First-principles data

Crystal, Symmetry, System, Functional, Remark, Result, lab value
Tl-2212 (TBCCO-2212), -, -, BLYP, -, longitudinal sound speed 4.24 km s⁻¹; shear-wave speed 2.35 km s⁻¹; ΘD 308 K, Debye temperature = 260 K (calorimetric)
orthorhombic SiP, Cmc21, -, HSE06+D3, -, theoretical bandgap energy 1.54 eV, band gap = 1.71 eV
full-Heusler Co2FeGe, -, -, BEEF-vdW, -, spin moment per Co atom 1.47 Bohr magnetons; spin moment per Fe atom 2.96 Bohr magnetons, "ordered moment = 2.56 μB (for Fe, 5 K, powder neutron diffraction)"
TiAu2, I4/mmm, -, optB86b-vdW, in its own antiferromagnetic order, total magnetic moment per atom 0.00 Bohr magnetons per atom, -
orthorhombic CuFe2S3, -, -, PBE+D3, D3 may have made this false, elastic stiffness c33 95.5 GPa; elastic stiffness c44 24.0 GPa; elastic stiffness c66 13.5 GPa, -
cubic strontium difluoride, Fm-3m, -, r²SCANh, -, TO phonon frequency at Γ 223 cm^-1, zone-centre TO phonon = 223 cm⁻¹
C16 Zr2Ni, -, -, DFT-LDA, -, formation energy per atom -0.36 eV/atom, "formation enthalpy = -93.61 kJ/mol (298 K, direct synthesis calorimetry)"
SnP2S6, R3, geometry: r2SCAN-rVV10, G0W0@r²SCAN, -, theoretical direct band gap 2.70 eV, -
perovskite potassium trifluoromagnesate, -, -, hybrid DFT (HSE06), -, theoretical bandgap energy 9.46 eV, -
cubic sodium wolframate, -, -, revPBE, -, cell length a 9.393 Å, "a = 9.13 Å (spinel, 298 K)"
zircon-type yttrium(III) phosphate, -, -, revPBE, -, formation energy per atom -2.85 eV/atom, -
ZrIrSn, P-62c, -, SCAN, -, cell length a 7.295 Å; lattice constant c 7.399 Å, "a = 7.321, c = 7.322 Å (single crystal, single-crystal X-ray diffraction)"